First-principles data

Na₃AgH₄O₄ [Cm, #8] / HSE06@PBE / theoretical electronic band gap: 2.8 eV
titanium dioxide (anatase), at 8 GPa / GW (G0W0 from PBE) / theoretical electronic band gap: 3.5 eV [experimental value: TiO2 (anatase, I41/amd) at ambient pressure: band gap = 3.21 eV (powder, UV-vis diffuse reflectance)]
AlB₃N₄ [Pm, #6] / vdW-DF-cx / theoretical electronic band gap: 2.7 eV
ScLa₂AlO₆ [R3, #146] / HSE03 / theoretical electronic band gap: 5.2 eV
GaAl4As5 [I-4] / HSE06@PBE / theoretical electronic band gap: 2.1 eV
InGa3O6 [R3], -1.6% biaxial strain in the (0001) plane / PBE0@PBE / theoretical electronic band gap: 4.7 eV [experimental value: (In0.25Ga0.75)2O3 (alloy): band gap = 4.55 eV (film)]
NaH₂OCl [Cmcm, #63] / r2SCAN / theoretical electronic band gap: 5.9 eV
InBN₂ [R3m, #160], at 4 GPa / revPBE / theoretical electronic band gap: 0.9 eV
VSnSe₄ [P2/m, #10], -3% uniaxial strain along [010] / rVV10 / theoretical electronic band gap: 0.0 eV
trigonal lithium niobate, started as R3c / HSE06@PBE / theoretical electronic band gap: 5.5 eV [experimental value: band gap = 4.2 eV (trigonal, single crystal)]
3C-silicon carbide / GW (G0W0 from PBE) / theoretical electronic band gap: 2.2 eV [experimental value: band gap = 2.4 eV (cubic 3C zincblende)]
La₂TiN₂S₂ [P6̄m2, #187] / HSE06 / theoretical electronic band gap: 0.4 eV
lead chloride [Fm3̄m, #225], +1.5% uniaxial strain along [110] / PBEsol / theoretical electronic band gap: 3.2 eV [experimental value: unstrained PbCl2 (orthorhombic, Pnma): band gap = 4.88 eV (298 K)]
Pb₃STe₂ [P3̄m1, #164] / HSE06 / theoretical electronic band gap: 1.1 eV
2H-tin disulfide [P3̄m1, #164], +2.25% shear strain between [11-20] and [0001] / HSE06@PBE (remark: doubtful: the k-points may have missed a band edge, or a crossing of bands) / theoretical electronic band gap: 2.0 eV [experimental value: unstrained SnS2 (P-3m1): optical gap = 2.29 eV (300 K, piezoreflectance)]
Ru₂AsS [Pmm2, #25] / PBEsol+SOC / theoretical electronic band gap: 0.0 eV